Experimentally, unstrained Ti3AlC2 (MAX phase, P63/mmc) has a band gap of 0 eV (a metal, no gap).
Task: estimate the WC result for Ti3AlC2 (space group P63/mmc) (+3% uniaxial strain along [0001], other dimensions held).
Answer: computed bandgap energy 0.00 eV

Task: estimate the HSEsol result for a 2D form of Bi5SbTe9 (biaxial strain ε∥ = +1%).
Answer: computed bandgap energy 1.13 eV

Q: What does PET-OMat-S (machine-learned potential) give for CoNi2Cu2 (space group #166)?
A: The elastic modulus C44 is 60.28 GPa, the polycrystalline Poisson's ratio ν (Hill average) is 0.313, the aggregate compressional wave velocity VP is 5.490 km s⁻¹, the aggregate shear-wave velocity VS is 2.866 km s⁻¹ and the Debye temperature from elastic wave velocities is 427.3 K.

Q: What does DFT-PBE give for a sheet of BiTeI?
A: The lowest q = 0 optical phonon frequency ν_opt (minus sign if imaginary) is 59.17 cm-1.

Q: What does LDA+U give for TiSi2O6 (space group #5) (ε_biax = +1.5% in the (001) plane)?
A: The hole effective mass (harmonic mean over directions) is 2.874 m₀.

Q: What does PET-OMAD-S (machine-learned potential) give for Ge3SnS2Te2 (space group #123) (external pressure of 1.5 GPa)?
A: The atomic volume is 23.6 Å³/atom.

Task: estimate the PBE+U result for AgMn2BiO4 (space group P4/nmm).
Answer: magnetic moment 0.00 μB/atom

Task: estimate the LAK result for PrFe2GaPb (space group #107) (remark: not the ground state; 4f moments left out).
Answer: density of states within about 0.2 eV of the Fermi energy 0.551 states/eV per atom, spin polarisation near the Fermi level -9.42 % and largest local spin magnetic moment μ_spin 2.824 Bohr magnetons

Q: What does DFT-r2SCAN give for CuZnO2 (space group #156)?
A: The atomic volume is 11.5 Å³/atom.

As measured, unstrained SiO2 (P42/mnm) has an optical gap of 8.75 eV (single crystal, 290 K, optical absorption threshold).
Task: estimate the DFT-r2SCAN result for SiO2 (space group #139) (-3% axial strain in the [100] direction).
Answer: computed direct band gap 6.077 eV

Task: estimate the PET-OMAD-S (machine-learned potential) result for Zr4CdAlC2 (space group P-6m2) (+0.75% biaxial strain in the (0001) plane).
Answer: E(ε) − E(0) 1.416 meV per atom and mean in-plane stress (negative in compression) 1.740 GPa

Q: What does SevenNet-0 (machine-learned potential) give for Ag2AsO3F (space group #15)?
A: The lowest q = 0 optical phonon frequency ν_opt (minus sign if imaginary) is 16.91 cm-1.

Task: estimate the HSEsol result for a sheet of BiIn2SbTe6 (remark: doubtful).
Answer: E_vac − E_VBM 5.57 eV

Task: estimate the rev-vdW-DF2 result for ZnGeO2 (space group #36).
Answer: ΔEf -1.32 eV/atom

Task: estimate the TPSS result for HfZrO4 (space group P-4m2) (at 3 GPa).
Answer: computed bandgap energy 4.43 eV

Task: estimate the PBE+D3(BJ) result for Mo3VSe8 (space group #25) (+4.5% [001]/[010] shear strain).
Answer: density of states within about 0.4 eV of the Fermi energy 0.283 states/eV per atom, E(ε) − E(0) 2.413 meV per atom and shear stress τ 0.788 GPa